Computed values

We ran LDA on Hf2 N1 Sc1 in Cmmm, #65 and found that its density of states within about 0.2 eV of the Fermi level is 0.665 states/eV per atom and its mean Fermi velocity is 3.800 10⁵ m/s.
When tetragonal CsN3 is calculated with HISS+SOC, the calculated band gap is 5.99 eV.
We ran GGA-PBEsol on Cu1 Hf1 Mo1 Ti1 in Imm2, #44 and found that its density of states within about 0.4 eV of the Fermi level is 0.744 states/eV per atom.
We ran SCAN on In5 Ru1 Y1 in P4/mmm, #123 and found that its volume is 22.5 Å³/atom.
When CsTlCaBrI3 in Imm2 is calculated with HSE, the lowest optical phonon at the zone centre (negative if imaginary) is -31.44 cm⁻¹.
We ran MACE-MPA-0 (machine-learned potential) on La1 O4 V1 in I4_1/a, #88 and found that its volume is 13.8 Å³/atom. As measured, La1 O4 V1 (P21/c) has a volume of 13.91 Å³/atom (diffraction).
When As1 Ge1 Ta1 in I4mm, #107 is calculated with GGA-PBEsol, the formation energy is -0.33 eV/atom.
When Gd3 Na2 Rb1 S6 in C2/m, #12 is calculated with B3PW91, the largest spin moment on one atom is 6.851 μB.
We ran GGA-PBEsol on CdZnAl2In2O8 in Cm and found that its bulk modulus is 159 GPa.
We ran r²SCAN on Al1 Li1 Rh2 in Fm-3m, #225 (on the lattice of MnRh2Al) and found that its mean distance to the nearest neighbour is 2.602 Å and its mean distance from the Li site to its 8 nearest neighbours is 2.602 Å.
We ran PET-OMat-S+D3(BJ) (machine-learned potential) on C5 Si4 Ti1 in R3m, #160 and found that its volume is 10.8 Å³/atom.
When Rh3 Sr1 Zn2 in P6/mmm, #191 is calculated with r²SCAN, the volume is 17.4 Å³/atom.
We ran optB88-vdW on LuSbI6 in C2 (remark: without LO-TO splitting) and found that its highest zone-center phonon is 159 cm-1.
When Cd3 S1 Te2 in Imm2, #44 is calculated with Stillinger-Weber (force field), the volume is 30.7 Å³/atom.
We ran r²SCAN on Al1 In1 Y1 Zr1 in P4mm, #99 and found that its density is 5.859 g/cm³, its mean distance to the nearest neighbour is 3.022 Å, its lattice constant a is 3.706 Å, its lattice constant c is 6.643 Å and its mean distance from the Zr site to its 8 nearest neighbours is 3.012 Å.
When KNaSn2Br6 in R3 is calculated with PET-OMat-S (machine-learned potential), the elastic constant C44 is 4.10 GPa, the highest zone-centre vibration of the computed cell is 160.4 cm⁻¹, the Poisson's ratio (Hill average) is 0.284, the longitudinal speed of sound in a polycrystal is 1.758 km/s, the transverse speed of sound in a polycrystal is 0.966 km/s and the elastic Debye temperature is 95.82 K.